DFT results

Crystal & Symmetry & System & Method & Volume [A^3/atom] & experiment \\
\hline
ordered HfTe$_{0.5}$Se$_{0.5}$ & Pc, no. 7 & - & HSE06 hybrid DFT & 21.4 & - \\
silver gold sulfide (AgAuS$_{2}$) & C2/m, no. 12 & -1% axial strain in the [100] direction & HSE06+D3(BJ) & 19.6 & - \\
potassium oxide (KO$_{3}$) & P2$_{1}$, no. 4 & - & HSE12 & 15.8 & KO3 (I4/mcm): volume = 16.35 Å³/atom (diffraction) \\
CuGaSeS & I2$_{1}$2$_{1}$2$_{1}$, no. 24 & - & r2SCAN meta-GGA & 20.1 & - \\
HfTi$_{2}$IrAu$_{2}$Al$_{3}$ & Amm2, no. 38 & - & HSE06 hybrid DFT & 16.8 & - \\
calcium copper silicide (CaCuSi$_{2}$) & P6$_{3}$/mmc, no. 194 & - & SOGGA & 17.7 & - \\
CdHg3STe3 & R3m & - & GGA-PBEsol & 32.0 & - \\
intermetallic BaLaAuGa & F$\bar{4}$3m, no. 216 & - & r2SCAN meta-GGA & 29.6 & - \\
Li2AlIrO4 & P2/m & +2% biaxial strain in the (100) plane & r2SCAN+SOC & 9.2 & - \\
Ga4PN2Sb & P-4m2 & - & HSE12 & 16.9 & - \\
sodium scandium bismuth oxide (NaScBi$_{2}$O$_{6}$) & R3, no. 146 & (0001)-plane biaxial strain: +1.5% & GGA-PBEsol & 14.2 & - \\
intermetallic Sr$_{4}$ZnCdBi$_{4}$ & Cm, no. 8 & (001)-plane biaxial strain: +1.2% & GGA-PBEsol & 33.6 & - \\